formula  symmetry  system  functional  remark  result  experiment
Ti₂ScRbO₆  I4̄2m  at 10 GPa  r2SCAN meta-GGA  -  computed bandgap 2.47 eV  -
PdRb₂C₂  P3̄m1  -  DFT-LDA  without LO-TO splitting  highest-frequency Γ mode without LO–TO splitting 1859 cm^-1  highest zone-centre phonon = 1842 cm⁻¹ (powder, Raman)